Simulation summary

With HSE06@PBE, we obtain for GeSi$_3$O$_8$ (Cmmm) a calculated smallest direct gap of 5.554 eV.
With DFT-PBE, we obtain for Sc$_2$InN$_3$ (I4/mmm) a volume of 12 Å³/atom.
In the lab, AlGaO3 (alloy, R-3c) shows a band gap of 6.45 eV (film, XPS energy-loss onset). With DFT-PBE, we obtain for AlGaO$_3$ (R$\bar{3}$) (+1.5% isotropic strain within the (0001) plane) a calculated band gap of 3.8 eV.
Calculations on Fe2P-type barium iodide with PBEsol+D3(BJ) yield an energy relative to the Pnma structure of -1.39 meV/atom.
With rSCAN, we obtain for Ag$_3$SCl (R3) (remark: doubtful: it includes the strain energy of another functional's geometry) a formation energy of -0.3 eV/atom.
In experiments on AgLa (Pm-3m), the volume is 26.58 Å³/atom (diffraction). With DFT-PBE, we obtain for CsCl-type AgLa (Pm-3m) a volume of 28 Å³/atom.
Calculations on CuBiH$_4$ (Cmmm) (at a pressure of 2 GPa) with r²SCAN+D3(BJ)-ATM yield a volume of 11 Å³/atom.
With DFT-PBE, we obtain for Mn3S2Se (I-4m2) (-2.4% biaxial strain in the (001) plane) (remark: not the ground state) a lattice constant a of 3.960 Å, a lattice constant c of 17.75 Å, a density of 3.673 g/cm³, a mean distance to the nearest neighbour of 2.453 Å, a shortest distance from Se to its first shell of neighbours of 2.546 Å and a longest distance from Se to its first shell of neighbours of 2.546 Å.
Calculations on La$_2$Ni$_8$ZnGa (P$\bar{6}$m2) with DFT-PBE yield a density of states within about 0.4 eV of the Fermi level of 0.727 states/eV per atom.
Calculations on TmFe2Al (Pnma) with DFT-PBE (remark: 4f levels left out) yield a calculated gap between filled and empty bands at the mesh's k-points, which can be wider than the band gap (0 if under 0.1 eV) of 0.00 eV.
Calculations on CsTlCl3 (Fm-3m) (-1% uniaxial strain along [110]) with DFT (r2SCAN) yield a density of 4.248 g/cm³, a mean distance to the nearest neighbour of 2.903 Å, a shortest distance from Cl to its first shell of neighbours of 2.604 Å, a longest distance from Cl to its first shell of neighbours of 2.976 Å and a mean transverse strain of 0.415 %.
Calculations on Zn$_5$Se$_4$Te (I$\bar{4}$m2) with revPBE+D3(BJ) yield a volume of 23 Å³/atom.
With PBEsol+D3, we obtain for a sheet of SnS2 a mean in-plane Young's modulus of the sheet of 73.49 N/m.
With SevenNet-0 (machine-learned potential), we obtain for AlVS$_4$ (Cmmm) a volume of 19 Å³/atom.
As measured, Al0.5Ga0.5N (alloy, P63mc) has an electronic permittivity of 4.4 (film, in the basal plane, infrared ellipsometry). Calculations on GaAlN$_2$ (P3m1) (+3% isotropic strain within the (0001) plane) with DFT (r2SCAN) yield a mean electronic relative permittivity of 4.903, a long-wavelength refractive index (mean over directions) of 2.214 and a birefringence (extraordinary less ordinary index) of 0.000.
Calculations on anhydrite (calcium sulphate) (Cmcm) (-4.5% isotropic strain within the (010) plane) with DFT (LDA) yield an energy relative to the unstrained cell of 30.03 meV/atom and a mean in-plane stress, positive in tension of -9.659 GPa.
With DFT-PBE, we obtain for Ca2CuFe2P4 (Ibam) a volume of 16 Å³/atom.
Calculations on Hf$_4$Al$_2$CN (P$\bar{3}$m1) with PET-MAD-S 1.6 (machine-learned potential) yield a bulk modulus of 141 GPa.
Calculations on Ta$_6$AlSb (Pm$\bar{3}$) with rSCAN yield a calculated band gap of 0.0 eV.
Calculations on Z-phase NbCrN (under biaxial strain of +2.4% in the (001) plane, other dimensions fixed) with PET-OMat-S (machine-learned potential) yield an energy relative to the unstrained cell of 26.81 meV/atom and a mean in-plane stress, positive in tension of 14.81 GPa.
When unstrained RbBe2BO3F2 (R32) is measured, the optical gap is 8.18 eV (UV absorption edge). With DFT-PBEsol, we obtain for RbBe2BO3F2 (R32) (-3.6% biaxial strain in the (0001) plane, other dimensions held) a calculated smallest direct gap of 6.098 eV.
Calculations on Ge$_4$SSe$_2$Te (Pm) (-1% [010] uniaxial strain) with DFT (LDA) yield a hole mass (harmonic mean over directions) of 0.579 m_e.
With DFT-PBEsol, we obtain for Cd$_5$MgS$_5$Se (P31m) a hole mass (harmonic mean over directions) of 0.382 m_e, a shear modulus (Hill average) of 16.82 GPa, a Young's modulus (Hill average) of 46.05 GPa, an elastic constant C11 of 82.16 GPa and an elastic constant C12 of 49.79 GPa.
Calculations on WTaSe2Te2 (P3m1) with rev-vdW-DF2 yield a density of states within about 0.2 eV of the Fermi level of 0.537 states/eV per atom.
Calculations on Ir$_2$GeSi (P2$_1$/m) with DFT-PBEsol yield a density of 13.63 g/cm³, a mean distance to the nearest neighbour of 2.432 Å, a lattice constant a of 5.532 Å, a lattice constant b of 3.414 Å, a lattice constant c of 6.260 Å and a β of the conventional cell of 90.09 °.
With PET-OMat-S (machine-learned potential), we obtain for Sr$_3$Zr$_3$In$_2$N$_2$ (P$\bar{4}$m2) (-2.4% isotropic strain within the (001) plane) an energy relative to the unstrained cell of 11.57 meV/atom and a mean in-plane stress, positive in tension of -3.432 GPa.
With SevenNet-0 (machine-learned potential), we obtain for Cu$_2$GaAlO$_4$ (P$\bar{3}$m1) a shear modulus (Hill average) of 56.79 GPa, a Young's modulus (Hill average) of 152.8 GPa, an elastic constant C11 of 237.3 GPa, an elastic constant C12 of 86.61 GPa, an elastic constant C13 of 103.2 GPa and an elastic constant C33 of 507.8 GPa.
Calculations on Al$_3$P$_2$As (Imm2) (under uniaxial strain of -2.25% in the [001] direction, other dimensions fixed) with DFT-PBEsol yield a static dielectric constant of 11.
Calculations on GaSc$_3$O$_6$ (Cm) with DFT-PBEsol yield a calculated band gap of 3.6 eV.
Calculations on Mg$_4$As$_2$S (P$\bar{6}$m2) with revPBE+D3(BJ) yield a calculated band gap of 0.7 eV.
Calculations on InAlO$_3$ (R3m) (+0.8% [0001] uniaxial strain) with DFT-PBE yield a volume of 11 Å³/atom.
Calculations on RuTiS4 (Cmmm) (at 5 GPa) with PET-OMat-S (machine-learned potential) yield a volume of 18 Å³/atom.